* HfNbN<sub>2</sub> (space group No. 123), +2% uniaxial strain along [100], other dimensions held: PET-OMat-S (machine-learned potential) energy relative to the unstrained cell 5.679 meV/atom, uniaxial stress, positive in tension 7.837 GPa
* In<sub>3</sub>Au<sub>3</sub>GaSb (space group No. 160): DFT (PBE) energy of formation -0.1 eV/atom
* Te-I: DFT-LDA volume 32 Å³/atom; vs expt.: volume 33.94 Å³/atom (diffraction)
* CsErSe4 (space group No. 125), uniaxially strained by -1.6% along [001]: SevenNet-l3i5 (machine-learned potential) (remark: not the ground state) energy relative to the unstrained cell 0.923 meV/atom, uniaxial stress, positive in tension -0.617 GPa